First-principles data

Hf1 S2, two-dimensional (2D) nanosheet by GGA-PBEsol -> EA 5.2 eV
Pt1 Se2 Te2 Zr1 (Pm), two-dimensional (2D) nanosheet, 2 layers thick by r²SCAN+rVV10 (remark: doubtful) -> EA 5.0 eV
(100)-oriented laurionite-type HPbOBr surface, d_slab = 3.6 Å by r²SCAN -> EA 3.1 eV
alpha-GeSe, two-dimensional (2D) nanosheet, 2 layers thick by DFT-LDA -> EA 3.8 eV [experiment: GeSe (Pnma): electron affinity = 4.27 eV (ionisation energy less the band gap)]
Nb2 Se5 Te3 W2, two-dimensional (2D) nanosheet by GGA-PBE (remark: doubtful) -> EA 5.2 eV
(010)-oriented Al4 As1 Sb3 surface (Cm), d_slab = 4.3 Å by GGA-PBEsol -> EA 3.8 eV
(10-10)-oriented Ag1 O2 Rh1 surface (P63/mmc), d_slab = 7.9 Å by GGA-PBEsol -> EA 4.6 eV
(11-20)-oriented Al1 In1 N2 surface (P3m1), d_slab = 6.7 Å by PBE+D3 -> EA 4.3 eV
(110)-oriented zinc-blende CdTe surface (F-43m), d_slab = 7.0 Å by HSE06@PBE -> EA 3.6 eV [experiment: CdTe (zinc blende, F-43m): electron affinity = 4.28 eV (300 K)]
(010)-oriented monoclinic Ga2S3 surface, d_slab = 13.1 Å by GGA-PBE -> EA 4.4 eV
(100)-oriented Ge1 N4 Si2 surface (P21/m), d_slab = 13.5 Å by DFT-LDA -> EA 6.4 eV
Ga2 Se1 Te1 (R3m), two-dimensional (2D) nanosheet, 2 layers thick by revPBE+D3(BJ) (remark: doubtful) -> EA 3.7 eV
(11-20)-oriented Al1 As3 Ga1 In1 surface (P3m1), d_slab = 10.3 Å by DFT-LDA -> EA 4.5 eV
SbBr3 (C2/m), sheet, 2 layers by RPBE+D3 -> EA 3.8 eV
MnCrAl2O4Cl4 (Fmm2), sheet, 1 layer by vdW-DF-cx (remark: doubtful) -> EA 6.0 eV
(11-20)-oriented Mg1 O2 Zn1 surface (R3m), d_slab = 9.8 Å by PBE0@PBE -> EA 3.1 eV